Simulation summary

According to GGA-PBEsol, rock-salt LaSe [Fm-3m] has a bulk modulus of 78 GPa. Experimentally, it has a bulk modulus of 74 GPa (powder, synchrotron X-ray diffraction in a diamond anvil cell). At the GGA-PBEsol level, Zr2CoGe [P21/m] shows a bulk modulus of 145 GPa. At the PET-MAD-S 1.6 (machine-learned potential) level, ordered BeCd0.25Zn0.75S2 [P3m1, no. 156] shows a bulk modulus of 80 GPa. At the rVV10 level, YZnNS [R-3m] shows a bulk modulus of 49 GPa. At the GGA-PBEsol level, Cs2Au6Se3S [Cm] shows a bulk modulus of 13 GPa. According to HSE, intermetallic Mg2ScAu [F-43m, no. 216] has a bulk modulus of 71 GPa. At the PET-MAD-S 1.6 (machine-learned potential) level, the potassium niobium sulfide KNbS2 [P-6m2, no. 187] shows a bulk modulus of 75 GPa. At the GAM level, the magnesium zinc germanide MgZnGe [F-43m, no. 216] shows a bulk modulus of 41 GPa. According to PET-OMat-S (machine-learned potential), ordered Sr0.5Ca0.5MoO4 [I-4, no. 82] has a bulk modulus of 68 GPa. According to GGA-PBEsol, the cadmium tin telluride Cd4SnTe5 [R-3m, no. 166] has a bulk modulus of 54 GPa. According to GGA-PBEsol, intermetallic TaWCu2 [Pm, no. 6] has a bulk modulus of 217 GPa. At the SevenNet-0 (machine-learned potential) level, the barium cerium ruthenium oxide Ba2CeRuO6 [Fm-3m, no. 225] shows a bulk modulus of 127 GPa. According to PET-MAD-S 1.6 (machine-learned potential), ordered PtSe0.25S0.75 [I-42m, no. 121] has a bulk modulus of 122 GPa. At the GGA-PBEsol level, intermetallic WRhNi4 [F-43m, no. 216] shows a bulk modulus of 283 GPa. At the MACE-MPA-0 (machine-learned potential) level, HgAg2SiOTe3 [Cm, no. 8] shows a bulk modulus of 29 GPa. At the HSE level, Au2Cd3 [P-3m1] shows a bulk modulus of 80 GPa. At the HSE level, YScCd [I4mm] shows a bulk modulus of 57 GPa. At the SevenNet-0 (machine-learned potential) level, intermetallic Mo2Co5Pt [Amm2, no. 38] shows a bulk modulus of 262 GPa. According to PET-OMat-S (machine-learned potential), ordered In0.75Ga0.25P0.25Sb0.75 [R3m, no. 160] has a bulk modulus of 41 GPa. At the PET-OMAD-S (machine-learned potential) level, the hafnium vanadium indium carbide HfVInC [P-3m1, no. 164] shows a bulk modulus of 133 GPa. At the GGA-PBEsol level, intermetallic Ti2ZrZn [P4mm, no. 99] shows a bulk modulus of 114 GPa. At the GGA-PBEsol level, InAsS4 [I-4, no. 82] shows a bulk modulus of 18 GPa. According to PET-OMat-S (machine-learned potential), intermetallic FeGaSn [F-43m, no. 216] (remark: not the ground state) has a bulk modulus of 49 GPa. At the Stillinger-Weber (force field) level, ordered Cd0.25Hg0.375Zn0.375Se [P3m1, no. 156] shows a bulk modulus of 58 GPa. According to PET-OMat-S (machine-learned potential), TaNbWMo [P4mm] has a bulk modulus of 225 GPa. At the PET-OMat-S (machine-learned potential) level, InAuSn [F-43m] shows a bulk modulus of 51 GPa. At the PET-MAD-S 1.6 (machine-learned potential) level, SnSi4Ge5 [R3m] shows a bulk modulus of 72 GPa. According to MACE-MPA-0 (machine-learned potential), intermetallic Mn4Fe3Ni [Fmm2, no. 42] has a bulk modulus of 193 GPa. According to GGA-PBEsol, the strontium zinc oxide Sr2ZnO3 [Imm2, no. 44] has a bulk modulus of 93 GPa. At the HSE level, intermetallic Sc2NiIn [P4/mmm, no. 123] shows a bulk modulus of 87 GPa. According to SOGGA, intermetallic ZrAgAl [P-6m2, no. 187] has a bulk modulus of 120 GPa. According to GGA-PBEsol, Sr5CaAg4Zn2 [C2/m] has a bulk modulus of 33 GPa.